When Nb2O5 (Pbam) is calculated with GGA-PBE, the mean atomic volume is 17.6 Å3/atom. When Nb2O5 (C2/c) is measured, the volume is 11.91 Å³/atom (diffraction). When orthorhombic intermetallic BeVMn (Ama2) (biaxial ε∥ = +1%, (001) plane) is calculated with GGA-PBEsol, the mean atomic volume is 10.5 Å3/atom. We ran PET-OMat-S (machine-learned potential) on orthorhombic Pb2Mg3S4Se (Imm2) and found that its mean atomic volume is 28.5 Å3/atom. We ran SevenNet-l3i5 (machine-learned potential) on Ga4P3As (P-4m2) (-0.8% biaxial strain in the (001) plane) and found that its mean atomic volume is 21.3 Å3/atom. When tetragonal cesium tantalum niobium oxide Cs3TaNb2O9 (P4mm) is calculated with GGA-PBEsol, the mean atomic volume is 17.7 Å3/atom. When L10 PtZn (biaxial ε∥ = +1%, (001) plane) is calculated with GGA-PBE, the mean atomic volume is 14.7 Å3/atom. Measurements on unstrained PtZn (P4/mmm) find a volume of 14.40 Å³/atom (diffraction). When LuNbO4 (P-4m2) is calculated with GGA-PBEsol, the mean atomic volume is 11.0 Å3/atom. We ran PET-OMat-S (machine-learned potential) on CrFeO3 (R32) (+2.25% biaxial strain in the (11-20) plane) and found that its mean atomic volume is 10.7 Å3/atom. When Ge2Ga2Se5 (P-3m1) (at 4 GPa) is calculated with rev-vdW-DF2, the mean atomic volume is 20.7 Å3/atom. We ran GGA-PBE on tetragonal sodium scandium hafnium oxide NaScHf2O6 (I-42m) and found that its mean atomic volume is 12.7 Å3/atom. When trigonal chromium vanadium arsenide CrVAs2 (P-3m1) is calculated with GGA-PBEsol, the mean atomic volume is 15.4 Å3/atom. When monoclinic In6Ga2Te3Se5 (Pm) (biaxial ε∥ = +1%, (001) plane) is calculated with PBE+D3(BJ), the mean atomic volume is 30.7 Å3/atom. We ran PET-OMAD-S (machine-learned potential) on HAlO2 (Pmn21) and found that its mean atomic volume is 7.0 Å3/atom. As measured, it has a volume of 7.05 Å³/atom (diffraction). We ran PET-OMat-S (machine-learned potential) on orthorhombic barium lanthanum nickel oxide Ba2LaNi3O7 (Pmmm) and found that its mean atomic volume is 14.3 Å3/atom. We ran GGA-PBE on hexagonal thulium cobalt phosphide Tm2Co12P7 (P-6) and found that its mean atomic volume is 11.8 Å3/atom. We ran GGA-PBE on cubic trisilver arsenide (Pm-3m) and found that its mean atomic volume is 18.4 Å3/atom.